Computed values

When the beta-Zr2N2S (0001) surface (top layer half a layer of S, then Zr) is calculated with r2SCAN, the direction-averaged surface stress (tensile positive) is -0.6 N/m.
As measured, CuSCN (3-layer polytype, R3m) has an ionisation energy of 5.72 eV (film, nanostructure, synchrotron photoemission). When the rhombohedral beta-CuSCN (10-10) surface (top layer CuSCN, then CuSCN, from the bulk band edges) is calculated with r2SCAN, the ionisation energy is 5.00 eV.
We ran r2SCAN+rVV10 with HSE06 band edges on H in an interstitial position in orthorhombic KCuS [Pnma, No. 62] and found that its no. of unpaired e⁻ (charge +1) is 0.00, its no. of unpaired e⁻ (charge 0) is 1 and its no. of unpaired e⁻ (charge -1) is 0.00.
When the (11-21) surface of ErPdZn [P-62m] (ending in PdZn over Er and, on the other side, ending in 2 Pd over 2 Er) is calculated with r2SCAN, the mean specific surface energy is 1.22 J/m2 and the mean direction-averaged surface stress (tensile positive) is 0.8 N/m.
When a self-trapped electron in triclinic LiGeSe2 [P-1, No. 2] is calculated with r2SCAN (remark: no self-trapped carrier was found), the self-trapping energy E_ST is 0.00 eV.
We ran r2SCAN on the cubic Y4Ge3 (110) surface [I-43d, No. 220] (top layer Ge, then YGe) and found that its work function is 4.12 eV.
When a vacant Ge site in triclinic Rb3GePSe7 [P-1, No. 2] (under the most favorable growth conditions for the defect) is calculated with r2SCAN+rVV10 with HSE06 band edges (remark: further charges may be stable), the ΔE_f(q = 0) with the Fermi energy at the VBM is 0.94 eV, the ΔE_f(q = -1) with the Fermi energy at the VBM is 2.44 eV and the ΔE_f(q = -2) with the Fermi energy at the VBM is 3.90 eV.
When a neutral vacant Ca site in double perovskite Sr2CaWO6 [P21/c, No. 14] (Ca-rich growth conditions) is calculated with r2SCAN, the change in net magnetisation is 0.0 μ_B.
In the lab, PbS (Fm-3m) shows an ionisation energy of 5 eV (photoemission threshold). We ran HSE06 on the orthorhombic PbS (100) surface [Pnma, No. 62] (top layer S, then Pb, from the bulk band edges) and found that its ionisation energy is 5.23 eV.
We ran r2SCAN+rVV10 with HSE06 band edges on F replacing S in anorpiment (As2S3) (Wyck. 2i, x/a = 0.31, y/b = 0.78, z/c = 0.62) and found that its zero-phonon transition energy for electron capture by the q = 0 defect is 1.41 eV and its reorganization energy for electron capture by the q = 0 defect is 1.08 eV.
When Li on Mg's site in spinel MgSc2Se4 [Fd-3m] is calculated with r2SCAN with HSE06 band edges, the (0/1−) thermodynamic transition level above the valence band edge is 0.06 eV and the (0/1−) thermodynamic transition level below the conduction band edge is 1.98 eV.
We ran r2SCAN with HSE06 band edges on Mg replacing In in monoclinic ordered In0.25Ga0.75N [Cm, No. 8] (reservoirs: phases into which the host would decompose) (remark: further charges may be stable) and found that its ΔE_f(q = 0) with the Fermi energy at the VBM is 1.16 eV and its ΔE_f(q = -1) with the Fermi energy at the VBM is 1.57 eV.
We ran r2SCAN+rVV10 on monoclinic SrCaNi [P21/m, No. 11] and found that its E_exf per unit area is 52.9 meV Å⁻², its exfoliation energy per atom is 213 meV/atom, its Fermi-level DOS of the isolated layer is 0.53 per eV per atom, its single-layer work function Φ is 2.74 eV and its net magnetic moment of the monolayer is 0.14 μB per formula unit.
When Cl replacing C in monoclinic B4C [Cm, No. 8] (at (0.57, 0, 0.92), Wyckoff 2a) is calculated with HSE06, the no-phonon line energy for hole trapping by the defect in charge state 0 is 2.23 eV, the relaxation energy for hole capture in charge state 0 is 0.30 eV, the average phonon energy for hole capture in charge state 0 is 75 meV, the classical barrier ΔE_b for non-radiative hole capture in the 0 charge state is 3.16 eV, the PL peak position for radiative hole capture by the 0 charge state is 1.94 eV and the PL FWHM (300 K, hole capture, initial charge 0) is 0.37 eV.
When SnS (Pnma) is measured, the band gap is 1.1 eV. When TlI-type SnS is calculated with r2SCAN+rVV10, the calculated VBM–CBM gap is 0.30 eV.
When the (001) surface of Rh2TiAl [I4/mmm] (ending in 2 Rh over TiAl and, on the other side, ending in TiAl over 2 Rh) is calculated with r2SCAN, the mean specific surface energy is 2.67 J/m2 and the mean direction-averaged surface stress (tensile positive) is 1.6 N/m.
When the tetragonal TbRhIn5 (100) surface [P4/mmm, No. 123] (top layer half a layer of In, then TbRhIn2) is calculated with r2SCAN, the work function is 4.26 eV.
We ran r2SCAN+U on a random alloy of Ni0.75Mn0.25WO4 [P2/c] and found that its ΔH_mix is 3.4 meV/atom, its interaction parameter Ω is 0.110 eV per shared site, its net spin magnetic moment per atom is 0.00 μB per atom, its crystal density is 7.74 g/cm3 and its volume in excess of the Vegard's law prediction is -0.1 %.
When a pair made of a vacant Sc site and Zr replacing Sc in cubic Sc2O3 [Ia-3, No. 206] is calculated with HSE06 (remark: the host may rearrange around Zr_Sc–v_Sc(+1)), the metastable (1+/0) thermodynamic transition level above the valence band edge is 1.84 eV and the metastable (1+/0) thermodynamic transition level below the conduction band edge is 3.86 eV.
We ran r2SCAN+rVV10 on rhombohedral TlAcI [R-3m, No. 166] and found that its E_exf per unit area is 11.6 meV Å⁻², its exfoliation energy per atom is 39 meV/atom and its ionisation energy of the monolayer is 4.05 eV.
When the (10-110) surface of YFe2O4 [R-3m] (ending in O over Fe (out of FeO), O, O (out of FeO), Y, FeO and O) is calculated with r2SCAN, the surface energy γ is 1.11 J/m2.
When the (10-1) surface of Cs3AlTe3 [P21/c] (ending in Te over Cs, Cs, Cs and Al, from the bulk band edges) is calculated with HSE06, the E_vac − E_CBM is 1.08 eV.
We ran r2SCAN on the cubic HfFeRhGa (100) surface [F-43m, No. 216] (top layer half a layer of FeRh, then HfGa) and found that its mean specific surface energy is 2.24 J/m2 and its mean direction-averaged surface stress (tensile positive) is 3.2 N/m.
We ran r2SCAN on the orthorhombic LaRh (001) surface [Cmcm, No. 63] (top layer half a layer of LaRh, then LaRh) and found that its direction-averaged surface stress (tensile positive) is 0.7 N/m.